Computed values

ScCo6Ge6 [P6/mmm] was studied in r2SCAN, where its V/N equals 12.8 Å3/atom.
ordered Hf0.5Ti0.5Br4 [P2] was studied in PET-MAD-S 1.6+D3(BJ) (machine-learned potential), where its V/N equals 30.9 Å3/atom.
kieserite-type H2CoSeO5 ((001) in-plane biaxial strain of -3%) was studied in PET-OMat-S (machine-learned potential), where its V/N equals 10.8 Å3/atom.
Within revPBE, Ba2ZrSnO6 [P4/mmm] is found to have a V/N of 15.3 Å3/atom.
ordered W0.75Mo0.25S0.5Se1.5 [P3m1] was studied in GFN1-xTB (tight binding), where its V/N equals 18.5 Å3/atom.
tetragonal rutile SnO2 (+3% [001] uniaxial strain) was studied in rigid-ion Morse (force field), where its V/N equals 12.1 Å3/atom. Experimentally, unstrained SnO2 (P42/mnm) has a volume of 11.92 Å³/atom (diffraction).
Within PET-MAD-S 1.6 (machine-learned potential), cubic K2SeBr6 [Fm-3m] is found to have a V/N of 32.1 Å3/atom. Experiment gives K2SeBr6 (Fm-3m) a volume of 30.91 Å³/atom (diffraction).
Within PBEsol+D3(BJ), KLuS2 [R-3m] ((10-10) in-plane biaxial strain of -3%) is found to have a V/N of 22.0 Å3/atom. As measured, unstrained KLuS2 (R-3m) has a volume of 24.61 Å³/atom (301 K, diffraction).
Within PBE, GaTa [Cmmm] (+1.5% uniaxial strain along [010]) is found to have a V/N of 16.9 Å3/atom.
Within PBE, Cu2FeGeS4 [I-42m] (+0.8% uniaxial strain along [001]) (remark: not the ground state) is found to have a V/N of 18.8 Å3/atom. When unstrained Cu2FeGeS4 (I-42m) is measured, the volume is 18.63 Å³/atom (diffraction).
WS2 [P63/mmc] ((0001) in-plane biaxial strain of +1.2%) was studied in GFN1-xTB (tight binding), where its V/N equals 17.4 Å3/atom. Experiment gives unstrained WS2 (P63/mmc) a volume of 17.68 Å³/atom (diffraction).
SnSi5 [P3m1] was studied in WC, where its V/N equals 22.2 Å3/atom.